Calculated properties

Within DFT-r2SCAN, tetragonal ZrSc<sub>4</sub>N<sub>5</sub> in #87 (spin-orbit: if heavy) is found to have a phonon-limited resistivity at 300 K along the best direction in r2SCAN, with any correction for spin-orbit coupling of 11.65 μΩ cm, a ratio of the highest to the lowest resistivity by direction in r2SCAN, with any correction for spin-orbit coupling of 1.02, a phonon-limited resistivity at 77 K by Ziman's formula in r2SCAN, with any correction for spin-orbit coupling of 0.34 μΩ cm, a rise of the phonon-limited resistivity with temperature at 300 K of 0.538 % per K, a Drude lifetime of the electrons at 300 K in r2SCAN, with any correction for spin-orbit coupling of 19.9 fs and a plasma energy in r2SCAN, with any correction for spin-orbit coupling of 4.57 eV.

Within DFT-r2SCAN, orthorhombic Be<sub>2</sub>GaO<sub>5</sub>B in #74 (remark: without LO-TO splitting) is found to have a top optical phonon of 1333 cm-1.

orthorhombic KGeSb in #62 was studied in strained cells' levels (r²SCAN, without spin-orbit coupling), where its electrons' deformation potential equals 1.5 eV.

tetragonal Ta<sub>3</sub>HfSiB<sub>3</sub>O<sub>16</sub> in #115 was studied in DFT-HSE06, where its net moment equals 0.00 μB/atom.

CaTi2O5 in Pmmn was studied in DFT-r2SCAN, where its bulk modulus equals 73 GPa.

Within r²SCAN+rVV10, monoclinic In<sub>2</sub>Te<sub>3</sub>Se<sub>2</sub> in #12 is found to have a density of 5.73 g/cm³, an energy above competing phases of 10 meV/atom and a cohesive energy of 3.02 eV/atom.

orthorhombic BiMg<sub>2</sub>KSe(010) in #63 was studied in r²SCAN+rVV10, where its ionization energy equals 2.99 eV.

When InNb3 (Pm-3n) is measured, the volume is 18.64 Å³/atom (diffraction). tetragonal InNb<sub>3</sub> in #123 was studied in DFT-r2SCAN, where its volume equals 18.9 Å³/atom.